crystal; space group; system; method; remark; result; experiment
PdNiSi2; P2_1/m; +1.5% (001) biaxial strain; PW91; -; atomic volume 14 Å3/atom; -
B1 VC; -; -; DFT (r2SCAN); -; "lattice parameter along the a axis 4.148 Å; crystallographic density Dx 5.857 g/cc; mean nearest-neighbour distance 2.074 Å"; a = 4.18 Å (NaCl type), density 5.71 g/cm³ (cubic, theoretical (fully dense))
full-Heusler TaRu2Al; -; at p = 5 GPa; DFT (PBE); -; "lattice parameter along the a axis 6.143 Å; crystallographic density Dx 11.75 g/cc; mean nearest-neighbour distance 2.660 Å; minimum distance from Ta to its nearest neighbors 2.660 Å; longest Ta bond length in the first coordination shell 2.660 Å; ΔV/V0 -1.955 %"; TaRu2Al (Fm-3m) at ambient pressure: a = 6.13 Å (powder X-ray diffraction)
TaGeSi; I4mm; cell parameters taken from WGeSi; DFT (PBE); -; frequency of the lowest Γ-point optical mode (negative values denote imaginary frequencies) 200.3 cm^-1; -
GaAlSb2; F-43m; -; DFT (PBE); doubtful: it includes the strain energy of another functional's geometry; relative energy vs. P-4m2 ordering -0.921 meV atom⁻¹; -
K4NaCl5; I4/m; -; DFT (PBE); -; "lattice parameter along the a axis 9.844 Å; c 6.274 Å; crystallographic density Dx 1.948 g/cc; mean nearest-neighbour distance 3.015 Å; minimum distance from Na to its nearest neighbors 2.941 Å; longest Na bond length in the first coordination shell 3.137 Å"; -
Ba2GaTaO6; P4/mmm; -; DFT (PBEsol); -; "frequency of the lowest Γ-point optical mode (negative values denote imaginary frequencies) 90.11 cm^-1; average ε∞ 5.190"; -
K3CoF6; Fm-3m; -; AM05; -; "DOS within ~0.2 eV of EF 0.755 states/eV per atom; degree of spin polarisation around EF -99.97 %; max. atomic spin moment ms 3.095 Bohr magnetons"; -